We ran HSEsol on the tetragonal TaRhAl2(110) surface (P4/mmm, No. 123) (film thickness 16.5 Å) and found that its calculated bandgap energy is 0.00 eV.

When NbVMo2B4 (Amm2) is calculated with HSE06, the calculated bandgap energy is 0.00 eV.

When SbSe2 (C2/m) is calculated with LDA, the calculated bandgap energy is 0.55 eV.

When the tetragonal ScAlN2(100) surface (P4/nmm, No. 129) (film thickness 12.3 Å) is calculated with HSE06, the calculated bandgap energy is 1.77 eV.

We ran PBEsol on tetragonal Ag2CdGeS4 (I-42m, No. 121) and found that its calculated bandgap energy is 0.42 eV. In the lab, Ag2CdGeS4 (Pna21) shows a band gap of 2.32 eV (UV/vis/NIR diffuse reflectance).

When the hexagonal BaAgSi(11-20) surface (P6_3/mmc, No. 194) (film thickness 10.9 Å) is calculated with HSE06, the calculated bandgap energy is 0.00 eV.

When tetragonal Ir4Rh (I4/m, No. 87) is calculated with r²SCAN+SOC, the calculated bandgap energy is 0.00 eV.

When orthorhombic SrPF (Cmcm, No. 63) is calculated with HSE06, the calculated bandgap energy is 0.00 eV.

When Ba3CaCo2Na2N2 (Fmmm) is calculated with r2SCAN, the calculated bandgap energy is 0.00 eV.

When the trigonal TlMnSbI6(11-20) surface (P312, No. 149) (film thickness 3.8 Å) is calculated with HSE06, the calculated bandgap energy is 2.35 eV.

When AlBiS2 (R-3m) is calculated with r²SCAN+SOC, the calculated bandgap energy is 0.00 eV.

We ran LDA on the tetragonal NbGeAs(100) surface (P4/nmm, No. 129) (film thickness 7.1 Å) and found that its calculated bandgap energy is 0.00 eV.

When the monoclinic Hf2CoSn(100) surface (P2_1/m, No. 11) (film thickness 5.4 Å) is calculated with HSEsol, the calculated bandgap energy is 0.00 eV.

We ran PBE0@PBE on a (110) slab of cubic Cs2PtF6 (cesium hexafluoroplatinate(IV)) (Fm-3m, No. 225) (film thickness 12.7 Å) and found that its calculated bandgap energy is 5.38 eV.

When a (100) film of CaNiPN (about 7 Å thick (on the ordered crystal's own axes), with Ba for the outermost Ca) is calculated with HSE06, the calculated bandgap energy is 0.00 eV.

We ran HSE06+D3 on monoclinic W3S5Te (Cm, No. 8) and found that its calculated bandgap energy is 1.48 eV.

We ran HSE06 on the monoclinic Ti3CuAl2(001) surface (P2/m, No. 10) (film thickness 13.7 Å) and found that its calculated bandgap energy is 0.00 eV.

We ran PBEsol+DMFT on the (010) surface of Cu3O2F2 (P21/c) (9.0 Å film) and found that its calculated bandgap energy is 3.44 eV.

When tetragonal Hf3Se (I-4, No. 82) is calculated with HSE06, the calculated bandgap energy is 0.00 eV.

We ran PBEsol on monoclinic MgZn2Cd3S2Se4 (Cm, No. 8) and found that its calculated bandgap energy is 1.07 eV.

We ran HSE03 on the cubic YbPdBi(110) surface (F-43m, No. 216) (film thickness 11.7 Å) and found that its calculated bandgap energy is 0.00 eV.

When Zr2VSe6 (R-3) is calculated with HISS (remark: doubtful), the calculated bandgap energy is 0.61 eV.

When the tetragonal BaAg4As2(001) surface (P4_2/mnm, No. 136) (film thickness 6.4 Å) is calculated with HSE06, the calculated bandgap energy is 0.00 eV.

We ran r²SCAN+SOC on the tetragonal YTe2(100) surface (P4/nmm, No. 129) (film thickness 6.6 Å) and found that its calculated bandgap energy is 0.00 eV.

We ran r²SCAN+SOC on the hexagonal Sc4GaAlN2(11-20) surface (P-6m2, No. 187) (film thickness 8.0 Å) and found that its calculated bandgap energy is 0.00 eV.

When rhombohedral Au4InSb3O8 (R-3m, No. 166) is calculated with HSE06, the calculated bandgap energy is 1.38 eV.

When the tetragonal Hf5CN4(001) surface (I4/mmm, No. 139) (film thickness 11.3 Å) is calculated with HSE06, the calculated bandgap energy is 0.00 eV.

We ran HSE06 on trigonal CsLi5Bi2 (P3m1, No. 156) and found that its calculated bandgap energy is 0.36 eV.

We ran HSE03 on a (001) slab of tetragonal SrSeO4 (strontium selenate) (I4_1/a, No. 88) (film thickness 9.1 Å) and found that its calculated bandgap energy is 5.51 eV.

When the tetragonal Sc5Ru4In(110) surface (P4/mmm, No. 123) (film thickness 4.5 Å) is calculated with r²SCAN+D3(BJ)-ATM, the calculated bandgap energy is 0.00 eV.

We ran r²SCAN+SOC on a (110) slab of monoclinic MoAs2 (molybdenum diarsenide) (C2/m, No. 12) (film thickness 12.1 Å) and found that its calculated bandgap energy is 0.00 eV. Measurements on bulk MoAs2 (C2/m) find a band gap of 0 eV (a metal, no gap).

When Sc6GeTe2S3 (C2) is calculated with r²SCAN+SOC, the calculated bandgap energy is 0.00 eV.